compound	symmetry	case	functional	remark	theoretical energy band gap [eV]	expt.
InPS4	I-4	uniaxial strain ε = -3% along [001]	AM05	-	2.35	unstrained InPS4 (I-4): band gap 3.44 eV
CaPbHfTiO6	Pm	at 3 GPa	HSE06	doubtful: the cells may differ in a second way, such as a distortion that only some of them made, so their differences needn't come from the stated change	3.77	-
Ga2In3P3As2	Imm2	-	HSE06@PBE	-	0.76	-
BePd	Pm-3m	fixed BeNi cell	PW91	-	0.00	-
Ge2Si	C2/m	-0.5% equibiaxial strain in (001)	SCAN	-	0.66	-
TaNbO5	P2/m	sheared by +2.25% between the [001] and [010] axes	AM05	doubtful: the cells may differ in a second way, such as a distortion that only some of them made, so their differences needn't come from the stated change	1.79	-
CsCl-type rubidium iodide	Pm-3m	-	PBEsol+SOC	-	3.19	RbI (rocksalt, Fm-3m): band gap 6.1 eV
TiAg2	I4/mmm	pressure: 9 GPa	AM05	-	0.00	-
magnesium metasilicate (MgSiO3)	Imm2	Imm2 starting structure	MS2	-	5.14	MgSiO3 (enstatite, Pbca): band gap 8.8 eV (300 K, normal-incidence specular reflectance)
Al4PAs3	P-43m	uniaxial strain ε = +2% along [001]	r2SCAN	-	1.63	-
NiPS3	C2/m	+1% biaxial strain in the (001) plane, other dimensions held	HSE06	-	2.66	unstrained NiPS3 (C2/m): band gap 1.6 eV
GeSi5N8	Pm	-	r2SCAN	-	4.44	-